Experiment gives Cs2P2Si (Ibam) a volume of 32.66 Å³/atom (diffraction). Cs2P2Si (Ibam) was studied in r2SCAN, where its V/N equals 33.4 A^3/atom.
FeNiSi (Pnma) was studied in PBEsol, where its V/N equals 10.8 A^3/atom.
Within r2SCAN+rVV10, Nd2Pd3Sb4 (P21/m) is found to have a V/N of 23.1 A^3/atom.
C2MnNb (R-3m) was studied in r2SCAN, where its V/N equals 10.0 A^3/atom.